compound & space group & system & measured & theory & result \\
\hline
LiZnGa & P63/mmc & (10-13) surface & - & r²SCAN & work function φ 3.75 eV \\
LaAcAl₂O₆ & Fm3̄m & temperature: 300, mass of: Ac, mass: 138.9 & - & Boltzmann equation in r²SCAN, with Ac's mass set to 138.9 & average lattice thermal conductivity at 300 K (BTE, r2SCAN) with the atomic mass of one element changed 9.79 W m⁻¹ K⁻¹; maximum directional κL at 300 K from the r2SCAN phonon Boltzmann transport equation with one element's mass modified 9.79 W m⁻¹ K⁻¹; lattice thermal conductivity along the least conductive direction at 300 K (BTE, r2SCAN, one element's atomic mass modified) 9.79 W m⁻¹ K⁻¹; lattice thermal conductivity anisotropy κ_max/κ_min at 300 K with one element's mass changed (BTE, r2SCAN) 1.00; mean phonon thermal conductivity of the isotopically pure crystal at 300 K from the Boltzmann transport equation in r2SCAN, with the mass of one element altered 9.80 W m⁻¹ K⁻¹; mean phonon Γ/ω at 300 K (r2SCAN BTE, atomic mass of one species altered) 2.20 % \\
calcium monoselenide (CaSe) & P6₃/mmc & temperature: 300 & - & r²SCAN & lattice thermal conductivity κL in the c direction at 300 K from the phonon BTE with the r2SCAN functional 8.89 W m⁻¹ K⁻¹ \\
aluminum orthoarsenate (AlAsO₄) & Cmmm & - & AlAsO4 (P3121): formation enthalpy -2.4721 eV/atom (298.15 K) & HSE06 & formation energy from the elements -2.04 eV per atom \\
Sc₃Re₂GeB₂ & Fmm2 & - & - & r²SCAN & calculated density 8.56 g/cc; crystal binding energy relative to isolated atoms 5.98 eV per atom; density of states at the Fermi energy 0.433 per eV per atom \\
Ag2ZnI4 & I-4 & - & - & r²SCAN+rVV10 & compression modulus 21 GPa \\
Li₃InP₂(201) & P4₂/nmc & - & - & r²SCAN & surface energy γ 0.62 J m-2 \\
scheelite-type calcium wolframate & - & - & - & HSE06, with r²SCAN's spin-orbit correction & theoretical photodiode Eg 5.78 eV \\
CdZnTe2 & R3m & temperature: 300 & Cd0.5Zn0.5Te (alloy, F-43m): thermal conductivity 2.473 W/(m K) (295 K, photopyroelectric diffusivity and effusivity) & r²SCAN & lattice thermal conductivity κL in the c direction at 300 K from the phonon BTE with the r2SCAN functional 5.05 W m⁻¹ K⁻¹ \\
Cs2CdTiMo4O16 & P-1 & (2-10) surface & - & r²SCAN & surface energy γ 0.42 J m-2 \\
β-rhenium(IV) oxide & - & - & - & LDA & elastic shear modulus 170 GPa; E-modulus 434 GPa \\
stannite CZSiS & I4̄2m & - & - & HSE06 & formation energy from the elements -0.70 eV per atom \\
Y₂ZnS₄ & Fd3̄m & - & - & an independent-particle absorption spectrum (r²SCAN+rVV10, shifted to HSE06's gap) & theoretical offset of the absorption edge above Eg 1.39 eV; refractive-index anisotropy at 589 nm 0.000; optical constant n at 589 nm 2.53 \\
Pb₃Bi₂Te₆ & C2/m & - & - & HSE06 & theoretical smallest valence-to-conduction band separation at the same k-point 0.91 eV \\
ThSn₂N & P4/nmm & - & - & r²SCAN+rVV10 & mean atomic volume 24.0 A^3/atom \\
Au2SbAsTe2 & P21/c & temperature: 600, bands: hse06, doping: 19 & - & Boltzmann transport in two models of scattering (r²SCAN's bands fitted to HSE06's, with spin-orbit coupling) & two-signed thermoelectric power at T = 600 K -92 μV K⁻¹ \\
MgPtF₆ & R3̄ & - & - & r²SCAN & a-axis lattice thermal conductivity at 300 K (r2SCAN, phonon BTE) 9.12 W m⁻¹ K⁻¹; r2SCAN lattice thermal conductivity κL in the b direction at 300 K from the phonon Boltzmann equation 9.12 W m⁻¹ K⁻¹; lattice thermal conductivity κL in the c direction at 300 K from the phonon BTE with the r2SCAN functional 12.67 W m⁻¹ K⁻¹; mean free path above which phonons carry half of the heat at 300 K (Boltzmann transport, r²SCAN) 35.9 nm; average LTC at 300 K excluding isotope scattering, from r2SCAN Boltzmann transport calculations 10.33 W m⁻¹ K⁻¹; fractional four-phonon contribution to the inverse lifetime of heat-carrying phonons at 300 K from Boltzmann transport theory at the r2SCAN level 8.3 % \\
MnPd₅ & Cmmm & - & - & r²SCAN & formation energy from the elements -0.26 eV per atom \\
Ba₂CaSb₂ & I4̄2d & - & - & r²SCAN+rVV10 & formation energy from the elements -1.22 eV per atom \\
Hf₃TiTe₂ & P4mm & - & - & r²SCAN+D4 & compression modulus 48 GPa \\
BiScGaO4 & R-3m & - & - & r²SCAN & mean atomic volume 13.3 A^3/atom \\
Y₂ScAlN(211) & P4/mmm & - & - & r²SCAN & surface energy γ 1.52 J m-2 \\
Sc₃TiNb₄N & P4/mmm & - & - & r²SCAN & net spin moment 0.00 Bohr magnetons per atom \\
CaFe₃Ti₄O₁₂ & R3 & - & - & HSE06, on the structure from r²SCAN+U, of the electrons alone, at long wavelengths & n 2.402; birefringence Δn 0.013 \\
HfZrAl5Si & Pmm2 & (001) surface & - & r²SCAN & surface energy γ 1.93 J m-2 \\
Tm3Au3Sb4 & I-43d & - & - & r²SCAN, at 300 K with vibrations & r2SCAN volume at 300 K including vibrational effects 23.88 A^3/atom \\
mercury(I) tungstate (Hg₂WO₄) & C2/c & - & Hg2WO4 (phase not stated): formation enthalpy -958 kJ/mol (298 K) & HSEsol & formation energy from the elements -1.38 eV per atom \\
PbHfS₃ & Pnma & - & - & r²SCAN+rVV10 & theoretical smallest valence-to-conduction band separation at the same k-point 1.48 eV \\
pyrite cobalt disulphide & - & - & volume 14.16 Å³/atom (295 K, diffraction) & r²SCAN & mean atomic volume 14.1 A^3/atom \\
Pb4La4Ti7O24 & P-3 & (10-11) surface & - & r²SCAN & surface energy γ 1.01 J m-2 \\
4H-gallium mononitride(213̄0) & - & - & - & r²SCAN & surface energy γ 2.07 J m-2 \\
KNiF₅ & P2₁2₁2₁ & - & - & r²SCAN & mean atomic volume 13.2 A^3/atom \\